| formula | space group | system | experiment | functional | remark | result |
|---|---|---|---|---|---|---|
| MnB2GeO6 | R-3 | spins alternating (10-11) planes | - | r²SCAN | - | maximum site-projected spin moment 4.468 Bohr magnetons; total energy relative to the ferromagnetically initialized calculation -1.68 meV per Mn atom |
| copper(II) metavanadate | #2 | +2% uniaxial strain parallel to [001] | unstrained CuV2O6 (triclinic, P-1): ordered moment = 0.72 μB (for Cu, 0 K, powder neutron diffraction with NMR extrapolation) | HSE | - | maximum site-projected spin moment 0.770 Bohr magnetons |
| GdVO₃ | #221 | at the lattice parameters of PrVO₃ | - | PBEsol+U+SOC | doubtful | maximum site-projected spin moment 6.863 Bohr magnetons |
| Au2FeGeSe4 | Pmn21 | - | - | HSE | not the ground state | maximum site-projected spin moment 3.424 Bohr magnetons |